At the PBEsol+SOC level, a LaCrS3(0 0 1) slab (space group No. 62) (6.5 Å slab) shows an ionization potential of 4.64 eV.
At the HSE level, a MgSc2MnO6(11-20) slab (space group No. 148) (5.3 Å slab) shows an ionization potential of 7.14 eV.
At the r²SCAN level, the (11-20) surface of MgMoN2 (space group P63/mmc) (5.8 Å film) shows an ionization potential of 3.34 eV.
According to LDA, a SrHN(0 1 0) slab (space group No. 62) (9.7 Å slab) has an ionization potential of 2.46 eV.
At the GGA-PBEsol level, an orthorhombic perovskite barium hafnium sulfide(0 0 1) slab (13.8 Å slab) shows an ionization potential of 5.77 eV.
At the LDA level, a K5AuCl4(1 0 0) slab (space group No. 12) (12.9 Å slab) shows an ionization potential of 3.75 eV.
At the HSEsol level, an α-ferric oxide(11-20) slab (4.7 Å slab) shows an ionization potential of 6.27 eV. In experiments on Fe2O3 (hematite (alpha, corundum type), R-3c), the ionisation energy is 6.6 eV (film, photoelectron spectroscopy).
At the r²SCAN level, a RbSbF3Br(0 1 0) slab (space group No. 2) (13.6 Å slab) shows an ionization potential of 6.14 eV.
At the OFR2 level, a Mg2HgZnS4(1 0 0) slab (space group No. 121) (14.2 Å slab) shows an ionization potential of 5.90 eV.
At the HISS level, a sheet of As2Se3 (space group P-3m1) (1 layer) shows an ionization potential of 5.80 eV.
At the HSE level, a LaCuO3(1 0 0) slab (space group No. 57) (8.0 Å slab) shows an ionization potential of 5.89 eV.
At the HISS+SOC level, a Tl2Cu2HfSe4(0 1 0) slab (space group No. 12) (3.8 Å slab) shows an ionization potential of 6.12 eV.
According to GGA-PBEsol, an AuTe2Cl(0 1 0) slab (space group No. 8) (8.0 Å slab) has an ionization potential of 5.46 eV.
According to sX-LDA, a KSnH(1 0 0) slab (space group No. 40) (11.7 Å slab) has an ionization potential of 3.01 eV.
At the BEEF-vdW level, a Cs2PdH4(1 0 0) slab (space group No. 136) (6.1 Å slab) shows an ionization potential of 4.22 eV.
According to r²SCAN, a Cd2ZnS2Te(0 1 0) slab (space group No. 8) (6.2 Å slab) has an ionization potential of 5.86 eV.
At the r²SCAN level, a Sr2GdO4(1 0 0) slab (space group No. 55) (6.1 Å slab) shows an ionization potential of 4.82 eV.
At the GGA-PBEsol level, a Mg8SiSn3(1 1 1) slab (space group No. 221) (3.8 Å slab) shows an ionization potential of 3.64 eV.
At the r2SCAN+rVV10 level, the (110) surface of MgZrNi2Bi2 (space group I-42d) (10.9 Å film) shows an ionization potential of 4.03 eV.
At the rVV10 level, a sheet of Zr3TiSe8 (space group No. 166) (thickness of 2 layers) shows an ionization potential of 5.57 eV.
At the GGA-PBEsol level, the (11-20) surface of RbBrF6 (space group R-3m) (11.7 Å film) shows an ionization potential of 8.43 eV.
According to GGA-PBEsol, a CsRb4F5(1 0 0) slab (space group No. 12) (11.6 Å slab) has an ionization potential of 5.16 eV.
At the HSE level, an In5As2Sb3(0 1 0) slab (space group No. 8) (6.7 Å slab) shows an ionization potential of 5.06 eV.
According to GGA-PBEsol, a Ra2CaSeO6(1 1 0) slab (space group No. 225) (5.9 Å slab) has an ionization potential of 4.69 eV.
At the GGA-PBEsol level, a LiF2H(10-10) slab (space group No. 166) (4.3 Å slab) shows an ionization potential of 7.17 eV.
At the HSE level, an Y6NiBr10(0 1 0) slab (space group No. 2) (8.1 Å slab) shows an ionization potential of 4.22 eV.
At the GGA-PBEsol level, a HgZn3S3Te(11-20) slab (space group No. 156) (6.0 Å slab) shows an ionization potential of 5.66 eV.
At the r²SCAN level, a SnGe(10-10) slab (space group No. 186) (H-passivated thin film, t = 3.7 Å) shows an ionization potential of 5.02 eV.
According to HSE, the (001) surface of Sr3SeTe2 (space group Immm) (13.8 Å film) has an ionization potential of 4.77 eV.
At the TASK level, a SrBiBS4(0 0 1) slab (space group No. 12) (14.6 Å slab) shows an ionization potential of 6.10 eV.
At the HISS+SOC level, a Cs2RbScF6(1 1 0) slab (space group No. 225) (13.2 Å slab) shows an ionization potential of 9.37 eV.
At the TM level, a BaMgBiF(1 0 0) slab (space group No. 129) (13.9 Å slab) shows an ionization potential of 3.24 eV.